Computed values

compound; space group; system; method; result; measured
Rb2SnBrI3; Immm; -; GW (G0W0 from HSE06); calculated minimum direct energy gap 2.051 eV; -
ordered InP0.5As0.5; Pmn21; -; HISS; calculated minimum direct energy gap 1.144 eV; -
lithium azide (LiN3); R-3m; -; HSEsol; calculated minimum direct energy gap 5.542 eV; -
Sr3Hf2PbO9; P-3m1; -; DFT-PBEsol; calculated minimum direct energy gap 3.409 eV; -
Mg4InGaBi2N8; Pm; -; DD-RSH-CAM; calculated minimum direct energy gap 1.690 eV; -
PbSnO3; R-3; on the lattice of CdSnO3; vdW-DF; calculated minimum direct energy gap 1.923 eV; unstrained PbSnO3 (Fd-3m): band gap = 2.8 eV (powder, UV-vis diffuse reflectance)
lanthanum oxytelluride (La2O2Te); I4/mmm; uniaxially strained by +2.25% along [110]; hybrid DFT (HSE06); calculated minimum direct energy gap 2.994 eV; -
Zr2PbGeS6Se2; Cm; at 1.5 GPa; MS0; calculated minimum direct energy gap 0.854 eV; -
TeP2O6F2; P-3; biaxially strained by -0.5% in the (0001) plane; HSE06+D3; "calculated minimum direct energy gap 5.180 eV; strain energy Es 0.225 meV per atom; mean in-plane stress σ∥ (positive = tensile) -0.231 GPa"; -
Mg6HfO8; Fm-3m; lattice fixed to that of Mg6GeO8; DD-RSH-CAM+SOC; calculated minimum direct energy gap 8.822 eV; -
Cd5S2Se3; R3m; -; hybrid DFT (HSE06); calculated minimum direct energy gap 1.532 eV; -
Ag2In2TeSe3; C2; -; evGW0@r2SCAN; calculated minimum direct energy gap 0.747 eV; -
chalcopyrite zinc germanium arsenide; I-42d; uniaxially strained by -1% along [100]; evGW0@r2SCAN; calculated minimum direct energy gap 1.200 eV; unstrained ZnGeAs2 (I-42d): band gap = 1.15 eV
AgCd2AlSe4; I-42m; -; optB88-vdW; calculated minimum direct energy gap 0.698 eV; -
RbMgAuSe2; Cmme; lattice fixed to that of RbMgAuTe2; GW (G0W0 from PBE); calculated minimum direct energy gap 2.952 eV; -
AgBaIrH6; F-43m; -; DD-RSH-CAM; calculated minimum direct energy gap 5.641 eV; -
SiBiSe3; P-31m; lattice fixed to that of SiBiTe3; HSE06+D3; calculated minimum direct energy gap 1.197 eV; -
Hf2N2S; P-3m1; uniaxially strained by +2.25% along [0001]; hybrid DFT (HSE06); calculated minimum direct energy gap 2.893 eV; -
cubic calcium fluoride; -; uniaxially strained by -1% along [110]; DFT (LDA); calculated minimum direct energy gap 7.251 eV; unstrained CaF2 (Fm-3m): smallest direct gap = 12.1 eV (far-UV reflectance)
PbCdSe2; R3m; lattice fixed to that of PbHgSe2; hybrid DFT (HSE06); calculated minimum direct energy gap 1.814 eV; -
Mg2NF; R-3m; -; hybrid DFT (HSE06); calculated minimum direct energy gap 2.017 eV; -
MgCd2Zn2O5; R3m; biaxially strained by -2% in the (10-10) plane; HISS; "calculated minimum direct energy gap 2.609 eV; strain energy Es 6.348 meV per atom; mean in-plane stress σ∥ (positive = tensile) -3.775 GPa"; -
Al2PAsO8; Cmmm; lattice fixed to that of Al2PSbO8; hybrid DFT (HSE06); calculated minimum direct energy gap 2.828 eV; -
CaPtAs2O8; C2/m; -; vdW-DF3-opt1; calculated minimum direct energy gap 1.621 eV; -
CsCdSb; P63/mmc; -; DFT (r2SCAN); calculated minimum direct energy gap 0.401 eV; -
Pb2ZnO2I2; C2/m; -; rVV10; calculated minimum direct energy gap 2.408 eV; -
SnSi3O8; Immm; on the lattice of SnGe3O8; DD-RSH-CAM+SOC; calculated minimum direct energy gap 5.536 eV; -
LiScS2; P-3m1; -; AM05+SOC; calculated minimum direct energy gap 2.260 eV; -
ScTlSnBr6; P312; uniaxially strained by +0.75% along [1-100]; hybrid DFT (HSE06); calculated minimum direct energy gap 3.653 eV; -
KAlS2; P-4m2; -; hybrid DFT (HSE06); calculated minimum direct energy gap 3.230 eV; -
LuS2; C2/m; -; PBEsol+D3(BJ); calculated minimum direct energy gap 2.011 eV; -
ordered Zn0.5Cd0.5At2; P2221; -; hybrid DFT (HSE06); calculated minimum direct energy gap 2.673 eV; -